First-principles data

Q: What does PET-OMat-S (machine-learned potential) give for K2CaCdSb2 (P-4m2) (remark: without LO-TO splitting)?
A: The highest optical phonon frequency at Γ is 199 cm^-1.

Task: estimate the r²SCAN result for monoclinic Cr2V (C2/m, monoclinic) (remark: without LO-TO splitting).
Answer: highest optical phonon frequency at Γ 340 cm^-1

Q: What does HSE06+D3(BJ) give for 1T-tantalum disulfide (+1.2% [11-20] uniaxial strain) (remark: without LO-TO splitting)?
A: The highest optical phonon frequency at Γ is 399 cm^-1.
Experiment gives unstrained TaS2 (2H, P63/mmc) a highest zone-centre phonon of 400 cm⁻¹ (Raman spectroscopy).

Task: estimate the r²SCAN result for cubic PbRhTiLi (F-43m, cubic) (+1% [001] uniaxial strain) (remark: without LO-TO splitting).
Answer: highest optical phonon frequency at Γ 379 cm^-1

Task: estimate the PET-OMat-S (machine-learned potential) result for tetragonal Al2CuTi (P4mm, tetragonal) (remark: without LO-TO splitting).
Answer: highest optical phonon frequency at Γ 318 cm^-1

Task: estimate the GGA-PBEsol result for cubic trichromium silicide (Pm-3n, cubic) (under biaxial strain of -2% in the (111) plane) (remark: without LO-TO splitting).
Answer: highest optical phonon frequency at Γ 450 cm^-1

Q: What does HSE06 give for rhombohedral BiZnAsSe (R3m, rhombohedral) (remark: without LO-TO splitting)?
A: The highest optical phonon frequency at Γ is 231 cm^-1.

Task: estimate the GGA-PBEsol result for ilmenite-type zinc metatitanate (ε = +2.25% along [0001], all other strain components zero) (remark: without LO-TO splitting).
Answer: highest optical phonon frequency at Γ 677 cm^-1

Q: What does PET-OMAD-S (machine-learned potential) give for NbIrCo (P63/mmc) (at 4 GPa) (remark: without LO-TO splitting)?
A: The highest optical phonon frequency at Γ is 261 cm^-1.

Task: estimate the PET-OMat-S (machine-learned potential) result for trigonal AlGa3P2Sb2 (P3m1, trigonal) (-1% [11-20] uniaxial strain) (remark: without LO-TO splitting).
Answer: highest optical phonon frequency at Γ 400 cm^-1

Task: estimate the PET-OMat-S (machine-learned potential) result for rhombohedral Sn2GePb5 (R3m, rhombohedral) (remark: without LO-TO splitting).
Answer: highest optical phonon frequency at Γ 168 cm^-1

Task: estimate the r²SCAN result for tetragonal GaHg3Sr (I4mm, tetragonal) (+1.5% [100] uniaxial strain) (remark: without LO-TO splitting).
Answer: highest optical phonon frequency at Γ 170 cm^-1

Q: What does GGA-PBEsol give for cubic PbFe2O4 (Fd-3m, cubic) (remark: not the ground state; without LO-TO splitting)?
A: The highest optical phonon frequency at Γ is 536 cm^-1.

Q: What does r²SCAN give for orthorhombic Ni4YSi (Cmmm, orthorhombic) (remark: without LO-TO splitting)?
A: The highest optical phonon frequency at Γ is 387 cm^-1.

Task: estimate the HSE12s result for Ag2CdGeS3Se (Cm) (remark: without LO-TO splitting).
Answer: highest optical phonon frequency at Γ 383 cm^-1

Q: What does GGA-PBEsol give for cubic CoVSi (F-43m, cubic) (under biaxial strain of +1.6% in the (001) plane) (remark: without LO-TO splitting)?
A: The highest optical phonon frequency at Γ is 374 cm^-1.

Q: What does PET-MAD-S 1.6 (machine-learned potential) give for AgAu5Sn2 (I4/mmm) (remark: without LO-TO splitting)?
A: The highest optical phonon frequency at Γ is 134 cm^-1.

Q: What does GGA-PBEsol give for trigonal SnCo3Fe2 (P-3m1, trigonal) (remark: without LO-TO splitting)?
A: The highest optical phonon frequency at Γ is 281 cm^-1.

Q: What does r²SCAN give for RbNaCdSnCl6 (R3) (remark: without LO-TO splitting)?
A: The highest optical phonon frequency at Γ is 259 cm^-1.

Q: What does SOGGA give for rhombohedral strontium hexafluorotitanate (R-3m, rhombohedral) (-2.25% biaxial strain parallel to (0001), zero out-of-plane strain) (remark: without LO-TO splitting)?
A: The highest optical phonon frequency at Γ is 641 cm^-1.

Task: estimate the HSE06 result for Nb2CSb MAX phase (P63/mmc) (remark: without LO-TO splitting).
Answer: highest optical phonon frequency at Γ 617 cm^-1

Q: What does GGA-PBEsol give for rhombohedral Y2SeH4 (R-3m, rhombohedral) (remark: without LO-TO splitting)?
A: The highest optical phonon frequency at Γ is 1223 cm^-1.

Q: What does r2SCAN+D3(BJ) give for trigonal beryllium sulfide (P-3m1, trigonal) (under biaxial strain of -2% in the (0001) plane) (remark: without LO-TO splitting)?
A: The highest optical phonon frequency at Γ is 642 cm^-1.

Task: estimate the r²SCAN result for orthorhombic Y5SbP4 (Immm, orthorhombic) (remark: without LO-TO splitting).
Answer: highest optical phonon frequency at Γ 307 cm^-1

Q: What does PET-OMAD-S (machine-learned potential) give for rhombohedral GaIn4P3Sb2 (R3m, rhombohedral) (under biaxial strain of -0.8% in the (11-20) plane) (remark: without LO-TO splitting)?
A: The highest optical phonon frequency at Γ is 320 cm^-1.

Q: What does LDA give for Cu3Au-type Pt3Zr (under biaxial strain of +0.75% in the (001) plane) (remark: without LO-TO splitting)?
A: The highest optical phonon frequency at Γ is 189 cm^-1.

Task: estimate the GGA-PBEsol result for tetragonal NiPtLa2N (P4/mmm, tetragonal) (remark: without LO-TO splitting).
Answer: highest optical phonon frequency at Γ 720 cm^-1

Q: What does HSE06 give for tetragonal AgBa4LiC2O10 (I-42m, tetragonal) (remark: without LO-TO splitting)?
A: The highest optical phonon frequency at Γ is 1475 cm^-1.

Task: estimate the r2SCAN+D3(BJ)-ATM result for MgCd3Te4 (P3m1) (remark: without LO-TO splitting).
Answer: highest optical phonon frequency at Γ 263 cm^-1

Q: What does r²SCAN give for rhombohedral In4NAs2P (R3m, rhombohedral) (remark: without LO-TO splitting)?
A: The highest optical phonon frequency at Γ is 496 cm^-1.

Q: What does HSE06 give for hexagonal Mg5Au (P-62m, hexagonal) (remark: without LO-TO splitting)?
A: The highest optical phonon frequency at Γ is 294 cm^-1.

Task: estimate the r²SCAN result for tetragonal KCs3S2 (P-4m2, tetragonal) (remark: without LO-TO splitting).
Answer: highest optical phonon frequency at Γ 177 cm^-1